HSE06@PBE predicts that the (101̄0) surface of 2H-SeZn (6.9 Å film) has a calculated electronic band gap of 2.9 eV. In experiments on bulk SeZn (wurtzite, P63mc), the band gap is 2.8 eV (0 K, direct).

HSEsol predicts that zincblende AlP (F4̄3m) has a calculated electronic band gap of 2.2 eV. As measured, it has a band gap of 2.4 eV (300 K).

PBE+D3(BJ) gives a 2D sheet of Ga₂SeTe (P3m1) (3 layers) a calculated electronic band gap of 0.8 eV. In experiments on GaTe0.5Se0.5 (alloy, monoclinic, C2/m), the band gap is 1.8 eV (nanostructure, photoluminescence).

DFT-PBEsol gives delafossite CuInO₂ a calculated electronic band gap of 0.4 eV.

AM05 gives SnSi2 (I41/amd) (remark: doubtful: so small a gap may close between the k-points) a calculated electronic band gap of 0.0 eV.

HSE06@PBE predicts that the (001) surface of B1 IK (17.5 Å film) has a calculated electronic band gap of 4.9 eV. In the lab, bulk IK (rocksalt, Fm-3m) shows a band gap of 6.2 eV.

DFT-PBEsol gives the (100) surface of W2Mo3 (C2/m) (7.0 Å film) a calculated electronic band gap of 0.0 eV.

DFT-PBEsol gives the (112̄0) surface of GaInTe₂ (R3̄m) (4.3 Å film) a calculated electronic band gap of 0.4 eV.

HSE06@PBE predicts that a (100) surface slab of AsBeLi (about 9 Å thick (on the ordered crystal's own axes)) has a calculated electronic band gap of 1.7 eV.

DFT-r2SCAN gives MgO₂Zn (P3m1) a calculated electronic band gap of 2.3 eV. Experiment gives MgO2Zn (alloy, P63mc) a band gap of 4.5 eV (film).

DFT-HSE06 gives ScInAl2O6 (R3) a calculated electronic band gap of 5.3 eV.

SCAN gives the (001) surface of rock-salt RbBr (Fm-3m) (6.8 Å film) a calculated electronic band gap of 5.0 eV. When bulk RbBr (rocksalt, Fm-3m) is measured, the band gap is 7.4 eV.